DFT results

Q: What does SOGGA11 give for GaAl3Nb4Zr4 (space group Amm2, No. 38)?
A: The volume per atom is 19.6 Å³/atom.

Q: What does MACE-MPA-0 (machine-learned potential) give for AlZnScO4 (space group R3m, No. 160) ([0001] axis strained uniaxially by -1.2%)?
A: The volume per atom is 11.1 Å³/atom.

When MgTe (P63mc) is measured, the volume is 32.42 Å³/atom (diffraction).
Task: estimate the LDA result for MgTe (space group R-3m, No. 166).
Answer: volume per atom 31.1 Å³/atom

Task: estimate the WC result for BiTa2K3O9 (space group P-3m1, No. 164).
Answer: volume per atom 13.4 Å³/atom

Task: estimate the HSE result for AgAuY (space group Cmcm, No. 63).
Answer: volume per atom 21.7 Å³/atom

Q: What does LDA give for Pt2YMg (space group Fm-3m, No. 225)?
A: The volume per atom is 17.9 Å³/atom.

Task: estimate the HSE result for Pb3SrTa2O9 (space group P63/m).
Answer: volume per atom 16.0 Å³/atom

Q: What does r2SCANh give for SnPb2Mg2S5 (space group R3m, No. 160) (at 2 gigapascals)?
A: The volume per atom is 21.9 Å³/atom.

Q: What does MS1 give for Mg2Si2P3Sb (space group C2, No. 5)?
A: The volume per atom is 23.0 Å³/atom.

Task: estimate the r²SCAN result for WAl6O12 (space group R-3, No. 148).
Answer: volume per atom 9.0 Å³/atom

Q: What does r²SCAN give for Mg4Se3Te (space group Cm) (+1% uniaxial strain along [010])?
A: The volume per atom is 28.1 Å³/atom.

Task: estimate the HSE result for YIn2Sc3N6 (space group Amm2, No. 38).
Answer: volume per atom 12.3 Å³/atom